crystal & symmetry & case & functional & remark & result & measured \\
\hline
B1 ZrC & - & - & GGA-PBE & - & density of states within about 0.2 eV of the Fermi level 0.151 states/eV per atom; mean Fermi velocity 5.640 10⁵ m/s; Drude plasma energy (mean over directions) 3.173 eV; resistivity times mean free path, ρλ (mean over directions) 31.30 10⁻¹⁶ Ω m² & - \\
CuS & P6$_3$/mmc & - & DFT-LDA & - & density of states within about 0.2 eV of the Fermi level 0.667 states/eV per atom; mean Fermi velocity 4.934 10⁵ m/s & - \\
L21 InAu$_2$Ti & - & - & rev-vdW-DF2 & - & density of states within about 0.2 eV of the Fermi level 0.549 states/eV per atom; mean Fermi velocity 4.064 10⁵ m/s & - \\
NbHf$_2$N$_3$ & P$\bar{3}$m1 & - & WC & - & density of states within about 0.2 eV of the Fermi level 0.335 states/eV per atom & - \\
HfTiNbN3 & I4mm & - & PBE+rVV10L & - & density of states within about 0.2 eV of the Fermi level 0.333 states/eV per atom & - \\
Cu & Fm$\bar{3}$m & (001) in-plane biaxial strain of -2.4% & r²SCAN & - & density of states within about 0.2 eV of the Fermi level 0.283 states/eV per atom; mean Fermi velocity 11.44 10⁵ m/s; Drude plasma energy (mean over directions) 9.315 eV; Drude plasma energy (in the basal plane) 9.292 eV; Drude plasma energy (along c) 9.361 eV; resistivity times mean free path, ρλ (mean over directions) 6.501 10⁻¹⁶ Ω m² & unstrained Cu (Fm-3m): plasma energy 9.3 eV (bulk), plasma energy 9 eV (approximate, Drude plasma energy), plasma energy 8.8 eV (Drude fit to optical data) \\
CsCl-type CuPd & - & at 20 GPa & GGA-PBEsol & doubtful & density of states within about 0.2 eV of the Fermi level 0.660 states/eV per atom & - \\
L21 AlNi$_2$Sc & - & - & r²SCAN & - & density of states within about 0.2 eV of the Fermi level 0.547 states/eV per atom; mean Fermi velocity 5.172 10⁵ m/s & - \\
Nb$_2$CIn MAX phase & - & - & GGA-PBEsol & - & density of states within about 0.2 eV of the Fermi level 0.435 states/eV per atom & - \\
C15 TaV2 & Fd-3m & - & optB88-vdW & - & density of states within about 0.2 eV of the Fermi level 1.218 states/eV per atom & - \\
NbTaHfN$_3$ & I4mm & - & GGA-PBEsol & - & density of states within about 0.2 eV of the Fermi level 0.382 states/eV per atom & - \\
rock-salt TiN & Fm-3m & -3.6% uniaxial strain along [110] & r²SCAN & - & density of states within about 0.2 eV of the Fermi level 0.398 states/eV per atom; mean Fermi velocity 7.311 10⁵ m/s; Drude plasma energy (mean over directions) 7.958 eV; resistivity times mean free path, ρλ (mean over directions) 5.972 10⁻¹⁶ Ω m²; energy relative to the unstrained cell 19.16 meV/atom; uniaxial stress, positive in tension -18.36 GPa & unstrained TiN (Fm-3m): plasma energy 7 eV \\
Ni$_2$Ca & Fd$\bar{3}$m & cell parameters taken from CaPd$_2$ & GGA-PBEsol & - & density of states within about 0.2 eV of the Fermi level 1.038 states/eV per atom; spin polarisation near the Fermi level -18.29 %; largest spin moment on one atom 0.202 μB; Drude plasma energy (mean over directions) 2.784 eV; resistivity times mean free path, ρλ (mean over directions) 16.91 10⁻¹⁶ Ω m² & - \\
Al$_3$Zr & Pm$\bar{3}$m & cell parameters taken from ZrIr$_3$ & DFT-LDA & - & density of states within about 0.2 eV of the Fermi level 0.398 states/eV per atom; mean Fermi velocity 7.915 10⁵ m/s & - \\
ScCdGe & P63mc & - & r²SCAN & - & density of states within about 0.2 eV of the Fermi level 0.428 states/eV per atom & - \\
ε-HfH$_2$ & - & - & r²SCAN & - & density of states within about 0.2 eV of the Fermi level 0.152 states/eV per atom; mean Fermi velocity 5.460 10⁵ m/s & - \\
TiGe & P6$_3$/mmc & - & r²SCAN & - & density of states within about 0.2 eV of the Fermi level 0.286 states/eV per atom & - \\
HfTiC2 & P4/nmm & - & GGA-PBEsol & - & density of states within about 0.2 eV of the Fermi level 0.150 states/eV per atom; shear modulus (Hill average) 185.6 GPa; Young's modulus (Hill average) 446.8 GPa; elastic constant C11 494.6 GPa; elastic constant C12 148.2 GPa; elastic constant C13 108.3 GPa & - \\
rock-salt LaS & Fm-3m & +3% biaxial strain in the (001) plane & PBE+D3(BJ) & - & density of states within about 0.2 eV of the Fermi level 0.611 states/eV per atom; mean Fermi velocity 6.497 10⁵ m/s; energy relative to the unstrained cell 28.39 meV/atom; mean in-plane stress, positive in tension 5.820 GPa & - \\
4H hexagonal Ag & - & at 2.5 GPa & PBE+rVV10L & - & density of states within about 0.2 eV of the Fermi level 0.276 states/eV per atom; mean Fermi velocity 13.52 10⁵ m/s & - \\
L10 CuAu & P4/mmm & at 3 GPa & GGA-PBE & - & density of states within about 0.2 eV of the Fermi level 0.310 states/eV per atom; mean Fermi velocity 10.98 10⁵ m/s & - \\
VTaN$_2$ & Pmm2 & - & GGA-PBEsol & - & density of states within about 0.2 eV of the Fermi level 0.097 states/eV per atom; shear modulus (Hill average) 255.2 GPa; Young's modulus (Hill average) 615.0 GPa; Poisson's ratio (Hill average) 0.205; longitudinal speed of sound in a polycrystal 7.809 km/s; transverse speed of sound in a polycrystal 4.756 km/s & - \\
AlB2-type TaB$_2$ & P6/mmm & - & DFT-LDA & - & density of states within about 0.2 eV of the Fermi level 0.318 states/eV per atom; mean Fermi velocity 9.035 10⁵ m/s & - \\
AlB2-type NbB$_2$ & P6/mmm & +1% strain applied along the [11$\bar{2}$0] axis & r²SCAN & - & density of states within about 0.2 eV of the Fermi level 0.332 states/eV per atom; mean Fermi velocity 8.399 10⁵ m/s; Drude plasma energy (mean over directions) 8.514 eV; resistivity times mean free path, ρλ (mean over directions) 6.228 10⁻¹⁶ Ω m²; energy relative to the unstrained cell 1.488 meV/atom; uniaxial stress, positive in tension 5.163 GPa & - \\